Calculated properties

Within SevenNet-0 (machine-learned potential), RuCo2Ag(11-20) surface in P3m1 (3.9 Å thick) is found to have a surface energy of 1.87 J/m².
RhCo in P4/mmm was studied in PBEsol, where its bulk modulus equals 232 GPa.
A neutral Ag-on-Zn antisite in LaAg3Zn2 in P6/mmm (36-atom cell, from the pure elements) was studied in LDA (remark: doubtful: it includes the strain energy of another functional's geometry), where its defect formation energy equals 0.22 eV.
ZrCrAlC in P-6m2 was studied in BEEF-vdW (remark: doubtful: it includes the strain energy of another functional's geometry), where its energy of formation equals -0.31 eV per atom.
Mn4AlFeCo2C8 in C2 was studied in PBEsol, where its theoretical band gap equals 0.00 eV.
Within PET-OMat-S (machine-learned potential), RhAsS in P213 is found to have an energy of formation of -0.61 eV per atom.
Zr3PtCu2Al3(10-10) surface in P-62m (5.7 Å thick) was studied in r2SCAN+SOC, where its density of states within about 0.2 eV of the Fermi level equals 0.938 states/eV per atom.
VSiTe in P4/nmm was studied in WC, where its density of states within about 0.2 eV of the Fermi level equals 0.683 states/eV per atom.
A thin film exposing the (100) face of Ba2TiSe4 (approximately 7 Å thick, indexed in the unit cell of the ordered structure) was studied in HISS (remark: doubtful: this k-mesh is coarse for a metal), where its electron affinity equals 4.05 eV.
Within r2SCAN, scheelite-type CaMoO4 in I41/a is found to have a volume of 13.0 Å³ per atom. In experiments on CaMoO4 (I41/a), the volume is 12.98 Å³/atom (diffraction).
YRuSb2(101) surface in P4/nmm (11.8 Å thick) was studied in LDA, where its work function equals 4.58 eV.
Within PBEsol, the (100) surface of Zr2ZnN in Cmcm (8.1 Å film) is found to have a surface energy of 2.19 J/m².
Within rVV10, the point defect Br_Te (site 1 of 7) in TiMo3STe7 in Pm (substituted fraction x = 1/14) is found to have a density of states within about 0.4 eV of the Fermi level of 0.580 states/eV per atom.
Pt7AlGe2(100) surface in I4/mmm (4.0 Å thick) was studied in N12, where its work function equals 4.74 eV.
The point defect Ta_Mo^{0} (next to 6 Se) in Ta2Mo2Se5Te3 in P3m1 (supercell of 36 atoms) was studied in mBEEF, where its density of states within about 0.4 eV of the Fermi level equals 0.368 states/eV per atom, its spin polarisation near the Fermi level equals -2.20 % and its largest spin moment on one atom equals 0.512 μB.
Al2Te5 in P-1 was studied in r2SCAN+D3(BJ), where its volume equals 32.5 Å³ per atom.
Within HSE06, Bi substituting for Cd in Cu2CdSiS4 in I-42m (1 in 5) is found to have a lattice constant a of 5.570 Å, a lattice constant c of 10.17 Å, a mean distance from the doped site to its 4 nearest neighbours of 2.755 Å and a change in volume per atom of 1.481 %.
Within r2SCAN, a neutral C vacancy (site 1 of 2) in K2HN3C3O3 in Cmcm (24-atom cell, from the pure elements) is found to have a defect formation energy of 4.15 eV.
Within BEEF-vdW, Pt2Cu3Al2(11-20) surface in R3m (4.1 Å thick) is found to have a work function of 4.87 eV.
VRh2Ga(110) surface in P4/mmm (5.9 Å thick) was studied in PBEsol, where its density of states within about 0.2 eV of the Fermi level equals 0.866 states/eV per atom.
YFeSi(100) surface in P4/nmm (8.0 Å thick) was studied in AM05, where its theoretical band gap equals 0.00 eV.
Within MACE-MPA-0 (machine-learned potential), Hf2CrRh in P4/mmm is found to have a bulk modulus of 149 GPa.
The point defect Pb_Cu in ScCuSnS3 in P2_1/m (substituted fraction x = 1/6) was studied in HSE06 (remark: doubtful: a label or description may not fit the structure that was computed), where its substitution energy equals 1.78 eV.
Within r2SCAN, Ce substituting for La in LaNiO2 in P4/mmm (1 in 8) (remark: doubtful) is found to have a net spin moment of the cell of 8.375 μB.